LiNbB3H in Cm, no spin
functional: DFT (r2SCAN)
cell volume per atom: 9.0 Å3/atom

MnFeSc2O6 in Pc
functional: DFT (r2SCAN)
cell volume per atom: 10.8 Å3/atom

Na2OsNbO6 in C2/m
functional: DFT (r2SCAN)
cell volume per atom: 11.5 Å3/atom

CrMnCoSi in F-43m
functional: DFT (r2SCAN)
cell volume per atom: 11.7 Å3/atom

rhombohedral LiPt in R-3m
functional: DFT (r2SCAN)
cell volume per atom: 13.6 Å3/atom
measured: LiPt (P-6m2): volume 13.62 Å³/atom (diffraction)

cubic HgI2 in Pa-3
functional: r²SCAN+D4
cell volume per atom: 44.5 Å3/atom
measured: HgI2 (P42/nmc): volume 39.46 Å³/atom (diffraction)

MnSb2F12 in P-1
functional: r²SCAN+rVV10
cell volume per atom: 13.3 Å3/atom
measured: volume 14.37 Å³/atom (diffraction)

orthorhombic AgNbO3 in Pbcm
functional: r²SCANh
cell volume per atom: 12.2 Å3/atom
measured: volume 12.15 Å³/atom (292 K, diffraction)